compound & space group & case & functional & result & experiment \\
\hline
LiH(110) surface & Fm$\bar{3}$m & 14.2 Å thick & r2SCAN & EA 0.98 eV & - \\
SnO$_{2}$ & P3$_{2}$21 & - & LDA & V/N 14.7 A^3/atom & SnO2 (P42/mnm): volume = 11.92 Å³/atom (diffraction) \\
ordered Hf$_{0.5}$Zr$_{0.5}$N & R$\bar{3}$m & Mo$_\text{Zr}$ defect, 1/7 substitution & PBEsol & substitutional energy 3.09 eV & - \\
Nb$_{3}$In & Pm$\bar{3}$n & - & PBE & V/N 18.8 A^3/atom & volume = 18.64 Å³/atom (diffraction) \\